First-principles data

Ga2AlSb3 [P3m1] / r²SCAN / calculated direct gap E_g,dir: 0.602 eV
ZnBe5O6 [Cm, No. 8], (001) in-plane biaxial strain of +2% / RPBE / calculated direct gap E_g,dir: 4.137 eV
GeTi3O8 [P2/m] / WC / calculated direct gap E_g,dir: 1.579 eV
ZnCdMg2Se4 [Pm, No. 6] / PBE0@PBE / calculated direct gap E_g,dir: 3.124 eV
ZB InP, (001) in-plane biaxial strain of +0.5% / HSE06 / calculated direct gap E_g,dir: 0.984 eV; vs lab value: unstrained InP (sphalerite, F-43m): band gap = 1.3 eV
ZnBeSTe [Cm, No. 8], (001) in-plane biaxial strain of -1.6% / r²SCAN / calculated direct gap E_g,dir: 2.086 eV
BiAuF4 [Cmmm, No. 65] / RPBE (remark: doubtful: it relaxed to a cell whose proportions differ from the given one's by over 8%) / calculated direct gap E_g,dir: 0.714 eV
cubic BaF2 / GW (G0W0 from PBE) / calculated direct gap E_g,dir: 9.517 eV; vs lab value: smallest direct gap = 11.0 eV (far-UV reflectance)
Mg3As2 [P-3m1, No. 164], using the Mg3Sb2 cell parameters / PBE+D3 (remark: doubtful: the gap is so narrow that the bands may be crossed or inverted) / calculated direct gap E_g,dir: 0.101 eV; vs lab value: unstrained Mg3As2 (cubic, Ia-3): band gap = 2.6 eV
wurtzite InN [P63mc], -1.5% uniaxial strain along [0001] / GGA-PBEsol (remark: doubtful: the gap is so narrow that the bands may be crossed or inverted) / calculated direct gap E_g,dir: 0.035 eV; vs lab value: unstrained InN (P63mc): band gap = 0.7 eV (300 K, direct)
Lu2CsCAs [P4mm, No. 99] / r²SCAN / calculated direct gap E_g,dir: 1.072 eV
K5CuSe3 [P-62m] / HSE06 / calculated direct gap E_g,dir: 1.639 eV
PbSrBr4 [P4/nmm, No. 129] / HSE06@PBE / calculated direct gap E_g,dir: 3.857 eV
LuYSe2F2 [R-3m, No. 166], (0001) in-plane biaxial strain of +1.6% / LDA (VWN) / calculated direct gap E_g,dir: 2.721 eV
Hf2PbBaO6 [P4/mmm, No. 123] / HSE06@PBE / calculated direct gap E_g,dir: 5.022 eV
Nb2PbLi2O7 [I4/mmm, No. 139] / GGA-PBE / calculated direct gap E_g,dir: 2.222 eV